First-principles data

crystal & symmetry & system & functional & remark & result & experiment \\
\hline
Cd2Si2SbPAs2 & C2 & - & DFT (r2SCAN) & - & formation energy -0.1 eV/atom & - \\
Pb3S2Te & C2/m & C2/m ordering & PET-OMat-S (machine-learned potential) & - & polycrystalline shear modulus in the Voigt-Reuss-Hill approximation 22.77 GPa; Hill-averaged Young's modulus 58.67 GPa; ω_max(Γ) of the simulation cell 178.4 1/cm; energy per atom referenced to the C2/c atomic arrangement -7.259 meV per atom; Poisson's ratio (Voigt–Reuss–Hill average) 0.288; longitudinal sound velocity vl (polycrystalline) 3.182 km s⁻¹ & - \\
paraelectric thiourea (CH4N2S) & - & at 1.5 gigapascals & HSE06+D3 & - & atomic volume 10 A^3/atom & CH4N2S (Pnma) at ambient pressure: volume 11.27 Å³/atom (diffraction) \\
dicobalt boride & Fddd & in the ferromagnetic phase & DFT-PBEsol & - & DOS within ~0.4 eV of EF 1.012 states/eV per atom; spin polarisation near the Fermi level -42.41 %; maximum atom-resolved spin moment 0.994 μB & Co2B (tetragonal CuAl2-type, I4/mcm): ordered moment 0.8 μB (for Co) \\
CdLi2Si & F-43m & - & WC & - & formation energy -0.2 eV/atom & - \\
Ti2I5Br & Amm2 & - & DFT (LDA) & - & DOS within ~0.2 eV of EF 0.873 states/eV per atom & - \\
AlCo2Si & Fm-3m & ferromagnetic (001) sheets with alternating magnetization & DFT-PBEsol & - & atomic volume 11 A^3/atom & - \\
C4H4AlI3N2 & P-1 & - & optPBE-vdW & doubtful & electron band mass 4.71 m0 & - \\
Sc2GeO5 & C2/c & +2% uniaxial strain parallel to [010] & DFT-PBEsol & doubtful & mh* (harmonic average over directions) 2.647 m0 & - \\
Ga3RuY3Ge2 & P-62m & - & optB86b-vdW & - & DOS within ~0.2 eV of EF 0.365 states/eV per atom & - \\
rock salt germanium monotelluride & - & - & hybrid DFT (HSE06) & doubtful & theoretical bandgap 0.5 eV & GeTe (distorted rock salt, R3m): band gap 0.6 eV \\
Pb2Ti3Zr3 & P-6m2 & - & BLYP & doubtful: it includes the strain energy of another functional's geometry & formation energy 0.0 eV/atom & - \\
RuAl2 & I4/mmm & - & SG4 & - & atomic volume 14 A^3/atom & - \\
thortveitite-type Sc2Ge2O7 & C2/m & - & DFT (LDA) & - & atomic volume 12 A^3/atom & - \\
TiHf3P4 & P2/c & - & MACE-MPA-0 (machine-learned potential) & - & lowest optical phonon frequency at Γ (imaginary shown as negative) 16.86 1/cm & - \\
In2ScYN4 & I-4m2 & - & r²SCANh & - & strong optical absorption onset E_onset at 10 μm⁻¹ 3.527 eV; power reflection coefficient at 589 nm 23.96 %; n(589 nm) 2.917; extinction coefficient at 589 nm 0.000; n(193 nm) 2.471; extinction coefficient at 193 nm 1.927 & - \\
Cu6PtGe & P-6m2 & - & DFT (r2SCAN) & - & crystallographic density Dx 10.79 g/cm³; mean NN distance 2.574 angstrom; cell parameter a 5.213 angstrom; unit-cell parameter c 4.244 angstrom; mean distance between the platinum site and the 12 closest atoms 2.613 angstrom & - \\
PaRu2In & Fm-3m & - & DFT (r2SCAN) & - & formation energy -0.4 eV/atom & - \\
C5H12Cl2N4OZn & P-1 & - & HSE06+D3(BJ) & - & atomic volume 11 A^3/atom & volume 11.14 Å³/atom (100 K, diffraction) \\
Pb5SrTe6 & C2/m & +1.5% (001) biaxial strain & MACE-MPA-0 (machine-learned potential) & - & atomic volume 36 A^3/atom & - \\
USnO4 & I41/amd & - & DFT-PBEsol & doubtful: the gap is so narrow that the bands may be inverted & electron band mass 6.66 m0 & - \\
NiAgBr6 & C2/m & - & r²SCAN+D3(BJ) & - & mean distance between the nickel site and the 6 closest atoms 2.414 angstrom & - \\
PbMn4Sc4Si3 & I4mm & non-spin-polarized & hybrid DFT (HSE06) & - & theoretical bandgap 0.0 eV & - \\
CoGaF6 & R-3 & +1.5% uniaxial strain parallel to [0001] & DFT (r2SCAN) & - & atomic volume 12 A^3/atom & - \\